- hexagonal Cu1 Ge1 Sr1 in P63/mmc, hexagonal: PET-OMAD-S (machine-learned potential) average volume per atom 22.6 Å^3/atom
- orthorhombic Al4 Co3 Pt1 in Pmmm, orthorhombic: hybrid DFT (HSE06) (remark: doubtful: a missing or small moment may come from starting with too little spin, or none) average volume per atom 12.0 Å^3/atom
- Sr2La2NiW2O12 in R-3m, at 20 GPa: SevenNet-0 (machine-learned potential) average volume per atom 11.5 Å^3/atom
- rhombohedral C1 Hf1 N1 V1 in R3m, rhombohedral, +0.75% uniaxial strain along [1-100]: DFT (PBEsol) average volume per atom 10.2 Å^3/atom
- monoclinic ordered In0.5Ga1.5O3 in Cm, monoclinic: TPSS average volume per atom 11.9 Å^3/atom
- orthorhombic Co4 Ge1 Mn3 in Cmcm, orthorhombic: DFT (PBEsol) (remark: doubtful: it relaxed to a cell whose proportions differ from the given one's by over 8%) average volume per atom 11.2 Å^3/atom
- orthorhombic Ni4 Pd5 in Immm, orthorhombic, +1% uniaxial strain along [100]: DFT (PBEsol) average volume per atom 12.9 Å^3/atom
- C14H12F12I2N2 in P-1: rVV10 average volume per atom 11.5 Å^3/atom; vs lab value: volume = 12.08 Å³/atom (90 K, diffraction)
- Ca2CrP3 in P-1, -3% biaxial strain in the (001) plane: DFT (r2SCAN) average volume per atom 19.6 Å^3/atom
- rhombohedral Hg2 Mg3 S1 Te4 in R3m, rhombohedral: hybrid DFT (HSE06) average volume per atom 32.1 Å^3/atom
- InGa2Al4P7 in Imm2: PET-OMAD-S (machine-learned potential) average volume per atom 21.0 Å^3/atom
- MgCdSe2 in R3m: DFT (r2SCAN) average volume per atom 27.5 Å^3/atom